DFT results

Compound; Space group; Case; experiment; Theory; Remark; Result
BeCu4S5; R3m; -0.5% biaxial strain in the (11-20) plane; -; r2SCAN; -; perpendicular strain ε⊥ along the (11-20) normal 0.536 %
LiCoO2; P63/mmc; -; LiCoO2 (R-3m): formation enthalpy -678.1 kJ/mol (powder, 298 K, high-temperature oxide melt drop solution calorimetry); HSE06; doubtful: it includes the strain energy of another functional's geometry; E_form -1.7 eV atom⁻¹
SrYF5; P4/mmm; -; -; PBEsol; -; εs 17
Zr2Pt2Se5Te3; Pm; -; -; r²SCAN+rVV10; -; D(E) averaged from about 0.4 eV below to about 0.4 eV above EF 0.226 states/eV per atom
Gd2CN2O2; P-3m1; under biaxial strain of +1.5% in the (0001) plane, other dimensions fixed; -; r2SCAN; doubtful; average electron effective mass 3.78 mₑ
AlSeCl; Pmmn; -; -; r²SCAN+D3(BJ); -; E_form -1.3 eV atom⁻¹
Pt6GeSi2; Fmmm; -; -; r2SCAN; -; average volume per atom 16 Å3/atom
Mn6FeGaN2; Fm-3m; -; -; PBEsol+DMFT; -; "highest long-lived on-site d-electron moment in the paramagnetic (PM) phase 1.678 μB; maximum short-time (τ = 0) d-shell moment 2.402 μB; quasiparticle mass enhancement 1/Z 2.396"
Hf11Ru; Immm; -; -; r2SCAN; -; D(E) averaged from about 0.4 eV below to about 0.4 eV above EF 0.960 states/eV per atom
C14H9I; Pnma; -; -; r²SCAN+D3(BJ); -; computed band gap Eg 2.7 eV
In4NSb3; I-42m; -; -; PBEsol; -; B0 55 GPa
SnSi2; Pmna; uniaxial strain ε = +1% along [010]; -; r2SCAN; -; "maximum first-shell bond length around tin 2.815 Å; mean strain normal to the load axis -0.295 %"
In2GaPAs2; Imm2; -; -; MACE-MPA-0 (machine-learned potential); -; lowest optical phonon frequency at Γ (imaginary shown as negative) 59.96 cm⁻¹
VWO5; Cm; -; -; GAM; doubtful: it includes the strain energy of another functional's geometry; E_form -1.8 eV atom⁻¹
Mn2Ni3Au3; Pmmm; -; -; LDA; -; magnetization M 1.1 μ_B/atom
Mo2O2ICl7; P1; biaxial ε∥ = +0.75%, (100) plane; -; rev-vdW-DF2; doubtful; mh* (harmonic average over directions) 2.449 mₑ
Ba2CaUO6; Fm-3m; -; -; MACE-MPA-0 (machine-learned potential); -; lowest optical phonon frequency at Γ (imaginary shown as negative) -137.3 cm⁻¹
Pb7S3Se3Te; R3m; -; -; PBEsol; -; average volume per atom 28 Å3/atom
Tl4HClBr2; P2/m; -; -; HSE06; doubtful: it includes the strain energy of another functional's geometry; E_form -0.6 eV atom⁻¹
Cd2SiTe4; I-42m; using the Hg2SiTe4 cell parameters; -; HSE06; -; computed band gap Eg 2.3 eV
fcc Fe; -; uniaxial strain ε = -1% along [110]; unstrained Fe (Fm-3m): volume 11.58 Å³/atom (diffraction); r2SCAN; -; average volume per atom 12 Å3/atom
Si5S6; C2/m; -; -; r2SCAN; -; "theoretical density 2.771 g/cm3; nearest-neighbor distance averaged over all atoms 2.344 Å; a 6.226 Å; lattice constant b 10.75 Å; c 6.263 Å; lattice angle β of the conventional cell 108.0 degrees"
C2H18ZnN2O12S2; P-1; pressurized to 1 GPa; -; r²SCAN+D3(BJ); doubtful; mh* (harmonic average over directions) 4.766 mₑ
Mg2VO3; C2/m; -; -; AM05; -; highest spin moment of any atom 1.709 μB
BTl3Al3Sb7; R3m; -; -; PBEsol; -; computed band gap Eg 0.0 eV
Ag2HgSiS4; Pmn2_1; biaxial ε∥ = -3%, (001) plane; -; MACE-MPA-0 (machine-learned potential); -; average volume per atom 22 Å3/atom
OsN3O3Br; P6_3mc; -; -; r²SCAN+rVV10; doubtful; mh* (harmonic average over directions) 3.227 mₑ
Sc2CoIn; P4/mmm; -; -; r2SCAN; -; lowest optical phonon frequency at Γ (imaginary shown as negative) 121.4 cm⁻¹
ScCr2B6; P6/mmm; -; -; BLYP+SOC; -; "D(E) averaged from about 0.4 eV below to about 0.4 eV above EF 0.503 states/eV per atom; highest spin moment of any atom 1.684 μB; maximum magnitude of the site-projected orbital moment 0.038 μB"
BaHSeI; P6_3mc; using the BaHSI cell parameters; -; HSE06; -; computed band gap Eg 4.3 eV
LiHfRhPb; F-43m; -; -; rVV10; -; average volume per atom 18 Å3/atom
BaPtCdGa2; I-4m2; -0.75% uniaxial strain along [110]; -; MACE-MPA-0 (machine-learned potential); -; "strain energy Es 0.185 meV atom⁻¹; uniaxial normal stress (compression negative) -0.344 GPa"